Calculated properties

Formula  Symmetry  Theory  Cell volume per atom [Å³ per atom]  expt.
LiBa2Pb6  Fm-3m  r²SCAN  32.4  -
Ba3Ca2Ag2  C2/m  r²SCAN  41.6  -
CaRb2GeBr6  Fm-3m, #225  r2SCAN+rVV10  34.5  -
KHBr  C2/m, #12  r2SCAN+rVV10  28.6  -
Rh12CoFe3  P4/mmm, #123  r²SCAN  13.4  -
Ti2ZrSr3O9  P-3m1, #164  r²SCAN  12.7  -
Ba3AgGa  C2/m  r²SCAN  43.7  -
PaSc3Tc3  R3m  r²SCAN  19.2  -
KZn3C4O12  R32, #155  r²SCAN  10.7  -
NpScRa2O6  Fm-3m, #225  r²SCAN  15.8  -
Cr2VC2  Cmcm, #63  r²SCAN  9.6  volume 9.27 Å³/atom (diffraction)
KLiU2S4  Cmcm  r²SCAN  24.7  -
CuAuS4  P21/m  r²SCAN  19.6  -
GaH2(BH4)  C2/c  r2SCAN+rVV10  9.8  -
Tl6AtBr5  C2/m  r2SCAN+rVV10  37.1  -
NH4HPO3F  P-1, #2  r2SCAN+rVV10  8.6  volume 9.12 Å³/atom (diffraction)